DFT results

HSE06@PBE gives rhombohedral YAlO<sub>3</sub> (space group R32) a theoretical band gap E<sub>g</sub> of 5.98 eV.

r2SCAN meta-GGA gives monoclinic MgCdZn<sub>4</sub>O<sub>6</sub> (space group Cm) (sheared by +1.8% between the [001] and [010] axes) a theoretical band gap E<sub>g</sub> of 1.24 eV.

PBE0 gives tetragonal ThO<sub>2</sub> (space group I4<sub>1</sub>/amd) a theoretical band gap E<sub>g</sub> of 5.34 eV. In the lab, ThO2 (fluorite (cubic), Fm-3m) shows a band gap of 5.4 eV (single crystal, spectroscopic ellipsometry).

r²SCAN+rVV10 gives 1T-HfSe<sub>2</sub> (space group P-3m1) ((0001) plane strained biaxially by -0.75%) a theoretical band gap E<sub>g</sub> of 0.70 eV. Experimentally, HfSe2 (P-3m1) has a band gap of 1.13 eV (n-type).